At the LDA level, a neutral vacancy on the Tc sublattice in CsTcCl6 (space group #166) (32-site supercell, all Δμ = 0 relative to the elemental phases) (remark: doubtful: it includes the strain energy of another functional's geometry) shows a formation enthalpy of 8.10 eV.
According to HSE06, Ta4Cr2C3 (space group #156) has a density of states within about 0.4 eV of the Fermi energy of 0.299 states/eV per atom.
According to HSE06, Ba4ZrTa2RuO12 (space group #166) (remark: doubtful) has a directionally averaged hole effective mass (harmonic mean) of 6.870 m₀.
At the PBEsol level, DyAgSb2 (space group P4/nmm) shows a formation enthalpy of -0.67 eV atom⁻¹.
At the r2SCAN level, a (1 0 0)-oriented MgZnSe2 surface (space group #33) (10.6-Å-thick slab) shows an ionisation energy of 6.20 eV.
Measurements on SrO4Cl2 (Ccce) find a volume of 16.28 Å³/atom (293 K, diffraction). At the SevenNet-l3i5+D3(BJ) (machine-learned potential) level, SrO4Cl2 (space group Ccce) shows a V/N of 15.8 A^3/atom.
At the HSE06 level, a (1 0 0)-oriented InTaO4 surface (space group #65) (6.8-Å-thick slab) shows a calculated energy gap of 3.17 eV.
At the vdW-DF-C09 level, a (1 1 0)-oriented IrIn3 surface (space group #62) (13.9-Å-thick slab) (remark: doubtful: it includes the strain energy of another functional's geometry) shows a surface formation energy of 1.15 J/m^2.
According to r2SCAN, a sheet of PtSe2 has a unit cell dimension a of 3.703 Å and a vertical height h between the lowest and highest atoms of 2.637 Å.
At the EAM (force field) level, PdAuAg4 (space group C2/m) shows a V/N of 16.4 A^3/atom.
At the r²SCAN+SOC level, Zn substituting for Mg in MgZrPtPd (space group F-43m) (1 in 8) shows an energy of substitution of 0.37 eV.
At the SevenNet-0 (machine-learned potential) level, Hf4CN3 (space group #123) shows a formation enthalpy of -1.62 eV atom⁻¹.